Computed values

NaRa2O6I in Fm-3m | HSE06 (remark: without LO-TO splitting) | ω$_{max}$(Γ) 727 cm^-1
zinc-blende indium nitride, -1.5% biaxial strain parallel to (110) | r2SCAN (remark: without LO-TO splitting) | ω$_{max}$(Γ) 475 cm^-1 [experiment: InN (F-43m): highest zone-centre phonon = 457 cm⁻¹ (film, Raman scattering)]
indium gallium phosphide InGa$_4$P$_5$ in R3m, uniaxial strain ε = +2% along [0001] | r2SCAN (remark: without LO-TO splitting) | ω$_{max}$(Γ) 378 cm^-1
Zr3SSe5 in P3m1 | rVV10 (remark: without LO-TO splitting) | ω$_{max}$(Γ) 296 cm^-1
C3 Si2 W1 in Imm2, uniaxial strain ε = +0.75% along [001] | PBEsol (remark: without LO-TO splitting) | ω$_{max}$(Γ) 754 cm^-1
titanium platinum silicide TiPtSi in F$\bar{4}$3m, under 8 GPa pressure | r2SCAN (remark: without LO-TO splitting) | ω$_{max}$(Γ) 318 cm^-1
Ba-Cd-Au-Zn compound BaCd$_2$AuZn in I4mm | PET-MAD-S 1.6 (machine-learned potential) (remark: without LO-TO splitting) | ω$_{max}$(Γ) 153 cm^-1
copper silver indium sulfide CuAgIn$_2$S$_4$ in I$\bar{4}$ | HSE06 (remark: without LO-TO splitting) | ω$_{max}$(Γ) 327 cm^-1
Br1 F2 Rb1 in R$\bar{3}$m, -1.5% biaxial strain parallel to (0001) | PBEsol (remark: without LO-TO splitting) | ω$_{max}$(Γ) 458 cm^-1
Ge3 Si1 V1 W1 in Cm | PET-OMAD-S (machine-learned potential) (remark: without LO-TO splitting) | ω$_{max}$(Γ) 343 cm^-1
rubidium copper iodide Rb$_3$CuI$_2$ in Immm | PBEsol (remark: without LO-TO splitting) | ω$_{max}$(Γ) 83 cm^-1
B1 N1 Ti2 in Cmcm, [100], [010] shear strain component = +0.75% | PBEsol (remark: without LO-TO splitting) | ω$_{max}$(Γ) 843 cm^-1
In4Se3S in R3m, -0.5% uniaxial strain along [11-20] | HSE06+D3(BJ) (remark: without LO-TO splitting) | ω$_{max}$(Γ) 278 cm^-1
Cd3Hg2SeTe4 in R3m, -0.8% biaxial strain in the (10-10) plane | Stillinger-Weber (force field) (remark: without LO-TO splitting) | ω$_{max}$(Γ) 236 cm^-1
Au-Rh compound AuRh in P$\bar{6}$m2 | HISS (remark: without LO-TO splitting) | ω$_{max}$(Γ) 174 cm^-1
monoclinic copper germanium sulfide, +1.5% biaxial strain parallel to (010) | PBEsol (remark: without LO-TO splitting) | ω$_{max}$(Γ) 379 cm^-1
CNH6F in R3m | rVV10 (remark: without LO-TO splitting) | ω$_{max}$(Γ) 3049 cm^-1
CdHgZn2Te4 in Cm, +2% uniaxial strain along [100] | HSE06 (remark: without LO-TO splitting) | ω$_{max}$(Γ) 168 cm^-1
TiCuPtAl in F-43m | PET-OMat-S (machine-learned potential) (remark: without LO-TO splitting) | ω$_{max}$(Γ) 274 cm^-1
C1 Ge1 Si2 in P$\bar{4}$m2 | r2SCAN (remark: without LO-TO splitting) | ω$_{max}$(Γ) 662 cm^-1
Ag1 Al1 S4 Si1 in I$\bar{4}$ | r2SCAN (remark: without LO-TO splitting) | ω$_{max}$(Γ) 508 cm^-1
titanium nickel silicide TiNiSi$_4$ in R$\bar{3}$m, uniaxial strain ε = +1.5% along [11$\bar{2}$0] | PET-OMat-S (machine-learned potential) (remark: without LO-TO splitting) | ω$_{max}$(Γ) 390 cm^-1
BaMnGe in P4/nmm, -2% biaxial strain in the (100) plane | PBEsol (remark: doubtful: this method may have relaxed the cell to another structure than the given one; without LO-TO splitting) | ω$_{max}$(Γ) 280 cm^-1
magnesium yttrium silicide Mg$_2$YSi$_2$ in P4/mmm, +0.8% biaxial strain parallel to (001) | PBEsol (remark: without LO-TO splitting) | ω$_{max}$(Γ) 481 cm^-1